MS2 gives CsCl-type CoSi in Pm-3m a total magnetic moment per atom of 0.46 μB/atom.
GGA-PBE predicts that ZrPtSi in F-43m (remark: without LO-TO splitting) has a highest Γ-point phonon frequency of 254 1/cm.
MACE-MPA-0 (machine-learned potential) predicts that SrMnSn2 in I4/mmm (remark: not the ground state) has a formation energy from the elements of -0.19 eV per atom.
rev-vdW-DF2 gives MoS2 in Pa-3 (at 1.5 GPa) a total magnetic moment per atom of 0.43 μB/atom.
PBE+D3(BJ) gives InNbP2I2 in P2/m a crystallographic density D_x of 5.601 g cm⁻³, an avg. NN distance r_NN of 2.610 angstrom, a lattice constant a of 6.093 angstrom, a b of 3.752 angstrom, a length of lattice vector c of 6.957 angstrom and a lattice angle β of the conventional cell of 102.6 °.
r²SCAN+D3(BJ) predicts that trigonal Se has a volume per atom of 27.0 Å³/atom. Experiment gives it a volume of 27.10 Å³/atom (diffraction).
GGA-PBEsol gives ScInY2O6 in R3 (-3% biaxial strain in the (10-10) plane) a m_e* of 0.48 m₀.
DFT-LDA gives Ni2Ge in P6_3/mmc a volume per atom of 11.0 Å³/atom.
GGA-PBEsol predicts that NbTi3Si4 in Pm has a crystallographic density D_x of 4.945 g cm⁻³, an avg. NN distance r_NN of 2.473 angstrom, a lattice constant a of 4.985 angstrom, a b of 3.639 angstrom, a length of lattice vector c of 6.457 angstrom and a lattice angle β of the conventional cell of 90.01 °.
vdW-DF-cx gives Ga2AlSb3 in Imm2 a volume per atom of 29.7 Å³/atom.
r²SCAN+D3(BJ) gives tetragonal BaTiO3 (+2.4% (100) biaxial strain, out-of-plane dimension fixed) (remark: without LO-TO splitting) a highest Γ-point phonon frequency of 576 1/cm. In the lab, unstrained BaTiO3 (P4mm) shows a highest zone-centre phonon of 519 cm⁻¹ (polycrystal, Raman).
r²SCAN predicts that a two-dimensional (2D) nanosheet of Ge2CrWTe6 has a calculated band gap of 0.24 eV.